trigonal Hf3W3Al2C4 in P3m1 by PBEsol → density 12.44 g/cm³, mean distance to the nearest neighbour 2.272 Å, lattice constant a 3.106 Å, lattice constant c 19.00 Å, mean distance from the Hf site to its first shell of neighbours 2.253 Å
trigonal Hg4Se3Te in P3m1 by SevenNet-0+D3(BJ) (machine-learned potential) → formation energy -0.16 eV per atom
orthorhombic Ta2O5 in Pmm2, ε_biax = -1% in the (001) plane by PET-MAD-S 1.6 (machine-learned potential) → volume 12.2 Å³ per atom [measured: unstrained Ta2O5 (Pmmm): volume 12.73 Å³/atom (diffraction)]
beta-LiPb in Pm-3m by PBE+D3 → volume 21.8 Å³ per atom [measured: volume 21.84 Å³/atom (diffraction)]
Mo4SSeTe6 in Pm by MACE-MPA-0+D3(BJ) (machine-learned potential) → lowest optical phonon at the zone centre (negative if imaginary) 19.35 cm⁻¹
WMoS3Se, ultrathin sheet, in-plane uniaxial ε = +1.6%, ⊥ shortest lattice translation, other dimensions kept constant by PBEsol (remark: doubtful) → hole mass (harmonic mean over directions) 0.495 m_e
GaAlN2 in Pmc21 by PET-OMat-S (machine-learned potential) → volume 11.2 Å³ per atom
wurtzite AlAs in P63mc, -1% biaxial strain in the (10-10) plane by PBEsol → lattice constant c 6.527 Å, density 3.734 g/cm³, mean distance to the nearest neighbour 2.448 Å, shortest distance from As to its first shell of neighbours 2.448 Å, longest distance from As to its first shell of neighbours 2.455 Å, strain normal to the (10-10) plane 0.699 % [measured: unstrained AlAs (zincblende, F-43m): density 3.76 g/cm³ (calculated from lattice parameter)]
rhombohedral Gd2SeP in R-3m, ε_biax = +1% in the (0001) plane by r²SCAN → mean Fermi velocity 6.144 10⁵ m/s, largest spin moment on one atom 6.809 μB
Rh5PtB6 in R32 by PBE → density of states within about 0.4 eV of the Fermi level 0.238 states/eV per atom
orthorhombic SnGeO4 in Cmmm by PET-OMat-S (machine-learned potential) → shear modulus (Hill average) 89.81 GPa, Young's modulus (Hill average) 232.0 GPa
rhombohedral Pb3Zn2S3Se2 in R3m, constrained to the Cd3Zn2S3Se2 lattice by PBEsol (remark: doubtful: a control may not isolate what it is meant to, or may not be quite as described) → mean electron effective mass 0.61 electron masses
tetragonal CoPdGe in P4/nmm, constrained to the TiPdGe lattice by AM05 → density of states within about 0.2 eV of the Fermi level 1.103 states/eV per atom, spin polarisation near the Fermi level -71.83 %, largest spin moment on one atom 0.752 μB
VSnTe4 in P3m1, no spin by optB88-vdW (remark: doubtful: it includes the strain energy of another functional's geometry) → energy relative to the ferromagnetic start 261.9 meV per V atom
trigonal GeSiC2 in P3m1, ε_biax = +2.4% in the (11-20) plane by GFN1-xTB (tight binding) → volume 12.2 Å³ per atom
cubic SrCaHfSnO6 in F-43m by PBEsol → formation energy -2.85 eV per atom
tetragonal MoWO6 in P4mm, -3.6% axial strain along [110] at fixed cross-section by GLLB-SC (remark: doubtful: the cells may differ in a second way, such as a distortion that only some of them made, so their differences needn't come from the stated change) → mean electron effective mass 0.38 electron masses
monoclinic Pt2Ni6GeSi7 in Pm by PBE → volume 13.2 Å³ per atom
cubic PtSi in Pm-3m, constrained to the CoSi lattice by PBE → bulk modulus 685 GPa
tetragonal Y3MnCo2 in I41/amd by PBE → largest spin moment on one atom 2.990 μB
monoclinic HfVO4 in Pc, constrained to the HfWO4 lattice by PBE → net magnetic moment 0.17 μB per atom
Al3PAs2 in Cc by PBEsol → hole mass (harmonic mean over directions) 0.273 m_e, energy relative to the Imm2 order -0.462 meV/atom
tetragonal HfTiSi2O8 in I-4m2, ε_biax = -2.4% in the (001) plane by PBE → volume 10.2 Å³ per atom
2H-WSe2, pressure: 2 GPa by GW (G0W0@LDA) (remark: doubtful) → calculated smallest direct gap 1.915 eV [measured: WSe2 (2H, P63/mmc) at ambient pressure: smallest direct gap 1.73 eV]